DFT results

PBEsol gives CoBi2O6 [P-31m] (+0.8% uniaxial strain along [0001]) a cell volume per atom of 12.3 Å3/atom.
Experiment gives NaInS2 (R-3m) a volume of 20.76 Å³/atom (diffraction). vdW-DF2 gives NaInS2 [R-3m] a cell volume per atom of 23.4 Å3/atom.
r²SCAN predicts that LuZrZn6 [P-6m2] has a cell volume per atom of 16.5 Å3/atom.
PBEsol predicts that cubic Ir₄Sn₃Pb₅ [P-43m] has a cell volume per atom of 23.0 Å3/atom.
MACE-MPA-0 (machine-learned potential) predicts that tetragonal Ti₂As₃S [P4mm] has a cell volume per atom of 16.8 Å3/atom.
Experiment gives TaNi3 (Pmmn) a volume of 12.34 Å³/atom (diffraction). PBEsol predicts that hexagonal TaNi₃ [P6₃/mmc] has a cell volume per atom of 11.9 Å3/atom.
r²SCAN gives trigonal Ga₆N₂P₃As [P3m1] (+1% biaxial strain parallel to (0001)) a cell volume per atom of 17.8 Å3/atom.
SevenNet-0 (machine-learned potential) predicts that ilmenite-type cadmium metastannate has a cell volume per atom of 13.6 Å3/atom.
MACE-MPA-0 (machine-learned potential) predicts that Nb2WMo [P4/mmm] has a cell volume per atom of 17.0 Å3/atom.
LDA gives half-Heusler lanthanum platinum bismuthide a cell volume per atom of 26.3 Å3/atom.
rVV10 predicts that trigonal Sn₂S₂SeTe [P3m1] has a cell volume per atom of 26.7 Å3/atom.
SevenNet-l3i5 (machine-learned potential) gives cubic Mn₂CoGa [F-43m] (+2.4% biaxial strain parallel to (001)) a cell volume per atom of 12.6 Å3/atom.
r²SCAN gives Mg2Cd3S3Se2 [R3m] a cell volume per atom of 25.7 Å3/atom.
PBEsol predicts that cubic Ni₆In₂C [Fm-3m] has a cell volume per atom of 11.7 Å3/atom.
PET-OMat-S (machine-learned potential) gives rhombohedral Pb₃SnSe₃Te [R3m] a cell volume per atom of 30.7 Å3/atom.
PBEsol gives ScNi4Cu [F-43m] a cell volume per atom of 12.1 Å3/atom.
HSE06+D3 predicts that Li2HfCl6 [R-3] (-2% uniaxial strain along [11-20]) has a cell volume per atom of 22.7 Å3/atom.
Experiment gives Ti3Pt (Pm-3n) at ambient pressure a volume of 15.91 Å³/atom (diffraction). LDA predicts that Cr3Si-type Ti₃Pt (under 1.5 GPa pressure) has a cell volume per atom of 14.9 Å3/atom.
PBEsol predicts that tetragonal Cu₂CdSnTe₄ [I-42m] (+0.8% strain applied along the [001] axis) has a cell volume per atom of 29.5 Å3/atom.
PET-OMat-S (machine-learned potential) gives monoclinic RbNaGe₂H₆ [Pm] (remark: doubtful: it relaxed to a cell whose proportions differ from the given one's by over 8%) a cell volume per atom of 18.9 Å3/atom.
HSE06 gives orthorhombic Cs₂PdTe₂ [Immm] a cell volume per atom of 39.1 Å3/atom.
rev-vdW-DF2 gives Sc3Rh2Ag [P4/mmm] a cell volume per atom of 17.6 Å3/atom.
Measurements on ZnTe (F-43m) find a volume of 28.08 Å³/atom (diffraction). LDA predicts that rock-salt zinc telluride [Fm-3m] has a cell volume per atom of 21.8 Å3/atom.
BLYP gives cubic Nb₆NiAu [Pm-3] a cell volume per atom of 18.0 Å3/atom.